Simulation summary

## Cd2Ag3 [Immm], -4.5% axial strain along [001] at fixed cross-section
LDA (VWN) results
theoretical band gap: 0.00 eV

## Mg4ZnS2Se3 [Imm2], +1.5% biaxial strain in the (001) plane
r2SCAN+D4 results
theoretical band gap: 3.22 eV

## PtTe [R-3m], +1.6% biaxial strain in (0001), no Poisson relaxation
DFT (LDA) results
theoretical band gap: 0.00 eV
experiment: unstrained PtTe (R-3m): band gap = 0 eV (a metal, no gap)

## Sc2SiGeS6 [R3], on the lattice of Sc2SiGeSe6
optPBE-vdW results
theoretical band gap: 1.40 eV

## LiInSb [P-3m1]
B1WC results
theoretical band gap: 0.45 eV

## Ba2BN2Br [R-3m]
DFT-HSE06 results
theoretical band gap: 3.21 eV

## Sc2Se3 [P21/m]
SCAN results
theoretical band gap: 1.33 eV
experiment: Sc2Se3 (Fddd): band gap = 2.13 eV

## Hf2SnS2Se4 [P3m1]
DD-r2SCANH+SOC results
theoretical band gap: 1.08 eV

## Zr3SSeTe4 [P3m1], +1% biaxial strain in the (0001) plane
EV93 results
theoretical band gap: 0.00 eV

## WMoSiGe3 [Cm], -1% strain applied along the [100] axis
SCAN results
theoretical band gap: 0.00 eV

## Ga2Al2P3Sb [C2], on the lattice of Ga2Al2As3Sb
DFT-HSE06 results
theoretical band gap: 1.67 eV

## NbCu3 [I4/mmm]
DFT-HSE06 results
theoretical band gap: 0.00 eV

## PbB2SeS3 [C2]
CAM-B3LYP results
theoretical band gap: 5.54 eV

## Hf2VSe4Te2 [P3m1]
rVV10 results
theoretical band gap: 0.00 eV

## Zr2PdCu2 [I4/mmm]
BEEF-vdW results
theoretical band gap: 0.00 eV

## TiZrMoIr [F-43m]
DFT-HSE06 results
theoretical band gap: 0.00 eV